First-principles data

HSE run on zircon-type ThGeO4 finished: calculated E_gap = 5.82 eV
G0W0 with spin-orbit coupling run on tetragonal CsAuO (space group I4/mmm) finished: calculated E_gap = 2.96 eV
HSE06+D3 run on LiScIn2F6 (space group Fm-3m) finished: calculated E_gap = 3.95 eV
HSE run on triclinic Ca3MgTiN4 (space group P-1) finished: calculated E_gap = 2.87 eV
HSE run on monoclinic Cu4SI2 (space group C2) finished: calculated E_gap = 1.98 eV
HSE run on trigonal GaTeBr (space group P3m1) finished: calculated E_gap = 2.55 eV
DD-r²SCANH with spin-orbit coupling run on Tl2IBr (space group R-3m) finished: calculated E_gap = 2.89 eV
HSE run on KSnCl3 (space group P21/m) finished: calculated E_gap = 3.59 eV
HSE run on GaSn2TaO8 (space group P2) finished: calculated E_gap = 4.53 eV
DD-r²SCANH with spin-orbit coupling run on cubic NaThMnH6 (space group F-43m) finished: calculated E_gap = 3.27 eV
GW (G0W0 from r²SCAN) run on tetragonal La2CdSe4 (space group I-42d) finished: calculated E_gap = 2.13 eV
HSE run on rhombohedral ZnGa2GeO6 (space group R3) finished: calculated E_gap = 4.30 eV
HSE run on orthorhombic In5As3Te3 (space group Pmm2) finished: calculated E_gap = 0.14 eV
HSE06+D3 run on orthorhombic HgIBr (space group Cmc2_1) finished: calculated E_gap = 2.94 eV [experiment: HgIBr (alloy, Cmc21): band gap = 2.7 eV (approximate absorption edge from UV-vis diffuse reflectance)]
an optimally tuned hybrid with spin-orbit coupling run on tetragonal AuPH2 (space group P4_222) finished: calculated E_gap = 1.29 eV
HSE run on triclinic KInF3 (space group P-1) finished: calculated E_gap = 4.70 eV
HSE run on Sr2Cd2P2Te (space group R-3m) finished: calculated E_gap = 1.56 eV
an optimally tuned hybrid with spin-orbit coupling run on orthorhombic KCaBi (space group Pnma) finished: calculated E_gap = 1.44 eV
HSE run on lanarkite-type Pb2MoO5 finished: calculated E_gap = 3.71 eV [experiment: band gap = 4.25 eV (single crystal, optical absorption edge)]
r²SCAN run on tetragonal Pr3Ta2N6 (space group I4/mmm) (remark: 4f levels left out) finished: calculated E_gap = 0.00 eV
r²SCAN+rVV10 run on AlSnO(BO3) (space group Pnma) finished: calculated E_gap = 2.96 eV [experiment: band gap = 3.73 eV (powder, UV/Vis diffuse reflectance)]
HSE run on monoclinic Nb2O5 (space group C2) finished: calculated E_gap = 3.74 eV [experiment: Nb2O5 (phase not stated): band gap = 3.4 eV (n-type)]
evGW0 run on orthorhombic GaO (space group Imm2) finished: calculated E_gap = 3.90 eV
GW (G0W0 from r²SCAN) run on trigonal InTeI (space group P3m1), start: r²SCAN finished: calculated E_gap = 2.35 eV
HSE run on monoclinic BiCd4O(BO3)3 (space group Cm) finished: calculated E_gap = 3.51 eV
HSE run on trigonal BaGaSiH (space group P3m1) finished: calculated E_gap = 1.00 eV
r²SCAN run on tetragonal HfTcH (space group P4/mmm) finished: calculated E_gap = 0.00 eV
HSE run on rhombohedral K2MoO3(TeO3) (space group R3m) finished: calculated E_gap = 3.48 eV
HSE run on monoclinic ThBr2Cl2 (space group C2/m) finished: calculated E_gap = 4.86 eV
DD-r²SCANH with spin-orbit coupling run on monoclinic NbMoO5(OH) (space group Pc) finished: calculated E_gap = 4.68 eV
HSE run on TlTaB2O6 (space group Pmn21) finished: calculated E_gap = 5.09 eV
r²SCAN run on cubic PtCdSb (space group F-43m) finished: calculated E_gap = 0.00 eV